Computed values

Crystal, Symmetry, System, Theory, Remark, Result, experiment
ZnCdSn3O8, Cm, -, HLE16, -, average electronic part of the relative permittivity 3.431; static refractive index n(0) averaged over directions 1.852, -
RhKSe2, "P-3m1, #164", -, r²SCAN+D3(BJ)-ATM, -, calculated direct band gap 1.303 eV, -
TaVPd2Al2, P-4m2, -, PBEsol, -, formation enthalpy -0.20 eV atom⁻¹, -
AlB4Sb5, "R3m, #160", -, WC, doubtful: it includes the strain energy of another functional's geometry, formation enthalpy 0.39 eV atom⁻¹, -
cubic ZrBaO3, "Pm-3m, #221", "+2% uniaxial strain along [001], other dimensions held", GW (G0W0@HSE06), -, calculated direct band gap 5.388 eV, "unstrained ZrBaO3 (cubic perovskite, Pm-3m): smallest direct gap 4.89 eV (UV-visible transmittance)"
Hf3ScO2S2, "P3m1, #156", -, BEEF-vdW, -, atomic volume 14.4 Å^3/atom, -
SrAl2H2, P-3m1, -, PBEsol, doubtful, e-ph resistivity at 300 K (I ∥ ab) 25.48 μΩ·cm; e-ph resistivity at 300 K (I ∥ c) 27.80 μΩ·cm; λep 0.076; electronic mean free path ℓ at 300 K 38.87 nm, -
Heusler GaCu2Sc, "Fm-3m, #225", -, BEEF-vdW, -, formation enthalpy -0.37 eV atom⁻¹, -
ZnSnSe2, "R3m, #160", at 4 GPa, r²SCAN+D3(BJ), without LO-TO splitting, highest Γ-point phonon frequency 261 cm-1, -
SnRh2Cd, "Fm-3m, #225", -, PBEsol, -, atomic volume 16.1 Å^3/atom, -
ordered NaMgSb0.5As0.5, "P4/nmm, #129", 2 + 2 superlattice, r²SCAN, -, mass density 3.212 g/cc; mean distance to the closest neighbouring atom 2.879 Å; unit-cell edge length a 4.528 Å; cell length c 14.69 Å; average distance between Sb and its 9 nearest neighbours 3.122 Å; average distance between As and its 9 nearest neighbours 3.028 Å, -
beta-Sn, -, +1% uniaxial strain along [100], HSE06, -, atomic volume 27.5 Å^3/atom, "unstrained Sn (I41/amd): volume 27.06 Å³/atom (298 K, diffraction)"
Pt3Sc2Ca, "P4/mmm, #123", -, MACE-MPA-0 (machine-learned potential), without LO-TO splitting, highest Γ-point phonon frequency 240 cm-1, -
Rb2SiP2, Ibam, on the lattice of K2SiP2, r²SCAN0, -, calculated energy gap 2.91 eV, -
La3KCs2Se6, "C2/m, #12", -, PBEsol, -, average electronic part of the relative permittivity 5.427; static refractive index n(0) averaged over directions 2.330, -
Mg3ZnSe4, R-3m, at 5 GPa, r²SCAN, -, unit-cell edge length a 3.761 Å; cell length c 36.83 Å; mass density 5.016 g/cc; mean distance to the closest neighbouring atom 2.651 Å; d_min(Se–first shell) 2.626 Å; longest Se bond length in the first coordination shell 2.678 Å, -